Calculated properties

With r2SCAN+D3, we obtain for cerussite (lead(II) carbonate) a lattice parameter a of 6.035 Å, a b of 5.183 Å and a c-axis lattice parameter of 8.530 Å. Experiment gives it a = 5.19 Å (oP20, on the paper's own axes).
Calculations on ferberite (ferrous tungstate) (space group P2/c) with rev-vdW-DF2 yield a lattice parameter a of 4.672 Å, a b of 5.688 Å, a c-axis lattice parameter of 4.954 Å and a beta of 89.30 deg. In the lab, it shows a = 4.742, b = 5.722, c = 4.971 Å (synchrotron powder XRD, on the paper's own axes).